Compound; Symmetry; Case; Functional; Remark; Result; measured
MoRuSe₂Te₂; P2/m; -; LDA; -; D(E) averaged from about 0.2 eV below to about 0.2 eV above EF 0.465 states/eV per atom; -
HfTiNbN₃; I4mm; uniaxially strained by +1% along [110], zero transverse strain; PBEsol; -; "average nearest-neighbor distance ⟨dNN⟩ 2.125 angstrom; min. N–1NN distance 2.093 angstrom; maximum first-shell bond length around nitrogen 2.331 angstrom"; -
Sc₃NbN₄; Pm3̄m; lattice parameters set to HfSc₃N₄ values; r2SCAN; -; lowest zone-center optical phonon frequency (negative if imaginary) 209.9 cm-1; -
Y₂Sc₂InN₅; R3m; (112̄0) biaxial strain, ε = -4.5%; PBE; doubtful; electron effective mass 0.33 m_e; -
Gd₃CoAu₂Cu₃; R3̄; -; PBE+U; -; "lattice parameter a 8.106 angstrom; unit-cell edge length c 18.76 angstrom"; -
ZnCl₂; -; 2D form; PBEsol; without LO-TO splitting; ω_max(Γ) 278 cm-1; -
ordered Zr₀.₅Ti₁.₅Te₂P; -; 2D form, biaxial in-plane strain ε = +3%; PW91; -; D(E) averaged from about 0.2 eV below to about 0.2 eV above EF 0.380 states/eV per atom; -
Ba3SrZr2O8; Amm2; -1.5% uniaxial strain along [001]; PBE; doubtful; reciprocal of the direction-averaged inverse hole effective mass 1.606 m_e; -
ZrTa3C4; R-3m; -; PBE; -; D(E) averaged from about 0.2 eV below to about 0.2 eV above EF 0.290 states/eV per atom; -
ordered In₀.₅Ga₀.₅As; P3m1; (0001) biaxial strain, ε = -1.5%; LDA; -; volume 24.2 A^3/atom; -
KAg3Se2; C2/m; +3% biaxial strain in the (010) plane; PET-OMAD-S (machine-learned potential); -; volume 24.0 A^3/atom; unstrained KAg3Se2 (C2/m): volume 23.98 Å³/atom (diffraction)
L10 AuCu; -; (001) biaxial strain, ε = -0.5%; LDA; -; lowest zone-center optical phonon frequency (negative if imaginary) 145.3 cm-1; -
BaSrO2; R-3m; -4.5% biaxial strain in the (0001) plane; r2SCAN; -; total (electronic + ionic) dielectric constant 25.2; -
SnI₂; -; 2D form; rSCAN; -; conduction band minimum below the vacuum level 3.70 eV; -
BN; P6̄m2; (0001) biaxial strain, ε = +2%; rev-vdW-DF2; -; calculated band gap 4.18 eV; unstrained BN (P-6m2): optical gap 6.04 eV (deep-UV cryogenic micro-photoluminescence of the exciton)
NaCu7O4; C2/m; +3% shear strain between [010] and [001]; PBE; -; electron effective mass 1.45 m_e; -
YAl₄BN₆; P3m1; under 3 GPa; LDA; doubtful; reciprocal of the direction-averaged inverse hole effective mass 1.030 m_e; -
ZrTa₂C₃; P2/m; -; PBEsol; -; calculated band gap 0.00 eV; -
LaYO3; P3m1; +1.5% uniaxial strain along [0001]; PBEsol; -; volume 14.7 A^3/atom; -
WCrTe₄; P6̄m2; +2.4% (0001) biaxial strain, out-of-plane dimension fixed; rev-vdW-DF2; -; magnetization M 0.34 μB per atom; -
ordered Ge₀.₂₅Si₀.₇₅; P4̄m2; (100) biaxial strain, ε = +1.5%; LDA; -; calculated minimum direct energy gap 0.474 eV; -
alpha-CsCl; Pm3̄m; -; GW (G0W0 from PBE); -; calculated band gap 7.48 eV; band gap 8.3 eV (CsCl type, mostly low-temperature values)
CaF2-type CoSi₂; -; -; r²SCAN+rVV10; -; volume 12.5 A^3/atom; volume 12.87 Å³/atom (diffraction)
BaPbZr₂O₆; Pmm2; uniaxial strain ε = +1.6% along [001]; MACE-MPA-0 (machine-learned potential); -; "strain-induced change in total energy 1.591 meV per atom; uniaxial stress (tension positive) 1.904 GPa"; -